Computed values

formula	space group	method	result	lab value
LaSe2	P21/c, No. 14	HSE06	theoretical minimum vertical gap between the valence and conduction bands 1.24 eV; theoretical energy gap including spin-orbit interaction 0.66 eV	LaSe2 (P21/c): band gap 1.06 eV (film, optical transmission)
KLuO2	R-3m, No. 166	HSE06	theoretical minimum vertical gap between the valence and conduction bands 5.45 eV; theoretical energy gap including spin-orbit interaction 5.40 eV; theoretical direct band gap with SOC 5.40 eV	-
LiInNb3Cl9	P-1	r2SCAN	theoretical minimum vertical gap between the valence and conduction bands 1.07 eV	-
Ca2Hf3O8	C2/m	HSE06	theoretical minimum vertical gap between the valence and conduction bands 5.97 eV; theoretical energy gap including spin-orbit interaction 5.82 eV; theoretical direct band gap with SOC 5.96 eV	-